{"formula": "Cs2PuCl6", "sg": "P-3m1", "xc": "PET-OMat-S (machine-learned potential)", "ΔEf [eV/atom]": -2.15, "experiment": "formation enthalpy = -1982 kJ/mol (298.15 K, selected value of the NEA critical review)"}
{"formula": "Zr3InN", "sg": "Pm-3m, No. 221", "xc": "rVV10", "ΔEf [eV/atom]": -0.85}
{"formula": "Cu2CdSnSeSTe2", "sg": "Cm, No. 8", "xc": "HSE06", "remark": "doubtful: it includes the strain energy of another functional's geometry", "ΔEf [eV/atom]": -0.40}
{"formula": "ZnAgGaTe3", "sg": "Cm, No. 8", "xc": "r2SCAN", "ΔEf [eV/atom]": -0.40}
{"formula": "NaLi3H4Se4", "sg": "C2, No. 5", "xc": "PBEsol", "ΔEf [eV/atom]": -0.62}
{"formula": "BaAgAuSe2", "sg": "Cmme, No. 67", "xc": "PET-OMAD-S (machine-learned potential)", "ΔEf [eV/atom]": -0.82}
{"formula": "Ti5TaAu2", "sg": "P-4m2, No. 115", "xc": "HSE06", "ΔEf [eV/atom]": -0.32}
{"formula": "P2OS2", "sg": "Cmc2_1, No. 36", "xc": "r2SCAN", "remark": "doubtful: it includes the strain energy of another functional's geometry", "ΔEf [eV/atom]": -0.47}
{"formula": "ZrNiGe", "sg": "P6_3mc, No. 186", "xc": "r2SCAN+rVV10", "ΔEf [eV/atom]": -0.85}
{"formula": "SbTe5", "sg": "P2/m, No. 10", "xc": "r2SCAN", "ΔEf [eV/atom]": 0.01}
{"formula": "Hf2CuGe", "sg": "P4/mmm, No. 123", "xc": "PBEsol", "ΔEf [eV/atom]": -0.35}
{"formula": "InScAu2Si2", "sg": "P-6m2", "xc": "PBEsol", "ΔEf [eV/atom]": -0.47}
{"formula": "GaSb3SeTe5", "sg": "Pm, No. 6", "xc": "LDA", "ΔEf [eV/atom]": -0.15}
{"formula": "KBiSSe", "sg": "R3m, No. 160", "xc": "SCAN+rVV10", "ΔEf [eV/atom]": -0.87}
{"formula": "KAgSnF6", "sg": "P312, No. 149", "xc": "LDA", "remark": "doubtful: it includes the strain energy of another functional's geometry", "ΔEf [eV/atom]": -2.43}
{"formula": "CaYPS", "sg": "R3m, No. 160", "xc": "r2SCAN", "ΔEf [eV/atom]": -2.09}
{"formula": "Nb6V4CrFe", "sg": "C2/m, No. 12", "xc": "HSE06", "ΔEf [eV/atom]": 0.18}
{"formula": "Lu2RuP", "sg": "Amm2", "xc": "r2SCAN", "ΔEf [eV/atom]": -1.02}
{"formula": "Zr2CuZn", "sg": "P4/mmm, No. 123", "xc": "TPSS", "ΔEf [eV/atom]": -0.19}
{"formula": "CaZrPt2Sn", "sg": "I-4m2, No. 119", "xc": "PBEsol", "ΔEf [eV/atom]": -0.86}
{"formula": "SnPbInI7", "sg": "Cm, No. 8", "xc": "LDA", "ΔEf [eV/atom]": -0.87}
{"formula": "SrCuGe3", "sg": "I4mm, No. 107", "xc": "r2SCAN+rVV10", "ΔEf [eV/atom]": -0.37}
{"formula": "Y2RhPd", "sg": "Fm-3m, No. 225", "xc": "vdW-DF3-opt2", "ΔEf [eV/atom]": -0.90}
{"formula": "As2CuO4", "sg": "P4/ncc, No. 130", "xc": "mBEEF", "remark": "not the ground state; doubtful: it includes the strain energy of another functional's geometry", "ΔEf [eV/atom]": -1.16}
{"formula": "BaSrLi4", "sg": "Immm, No. 71", "xc": "MACE-MPA-0 (machine-learned potential)", "ΔEf [eV/atom]": 0.06}
{"formula": "V5Pt", "sg": "Cmmm, No. 65", "xc": "optB88-vdW", "remark": "doubtful: it includes the strain energy of another functional's geometry", "ΔEf [eV/atom]": -0.26}
{"formula": "SrMg5P4", "sg": "P-3m1, No. 164", "xc": "r2SCAN+rVV10", "remark": "doubtful: it includes the strain energy of another functional's geometry", "ΔEf [eV/atom]": -0.96}
{"formula": "PtAl4Si", "sg": "R-3m, No. 166", "xc": "PET-OMat-S (machine-learned potential)", "ΔEf [eV/atom]": -0.46}
{"formula": "La2Ir", "sg": "P-3m1, No. 164", "xc": "vdW-DF", "ΔEf [eV/atom]": -0.63}
{"formula": "CaMg5P4", "sg": "P-3m1, No. 164", "xc": "HSE06", "ΔEf [eV/atom]": -0.90}
{"formula": "HgSbP", "sg": "P3m1", "xc": "rVV10", "ΔEf [eV/atom]": 0.11}
{"formula": "BaCo2B2", "sg": "I4/mmm, No. 139", "xc": "OFR2", "remark": "doubtful: it includes the strain energy of another functional's geometry", "ΔEf [eV/atom]": -0.33}